Compound	Symmetry	Functional	Volume [Å³/atom]	measured
gamma-bismuth tungstate	-	PBE	14.6	volume = 13.55 Å³/atom (diffraction)
Pr₂Te₄O₁₁	C2/c	PBE0	15.9	volume = 14.89 Å³/atom (diffraction)
zirconium tin carbide MAX phase	-	r2SCAN	18.1	-
C15 ScIr₂	Fd3̄m	BEEF-vdW	17.0	volume = 16.53 Å³/atom (diffraction)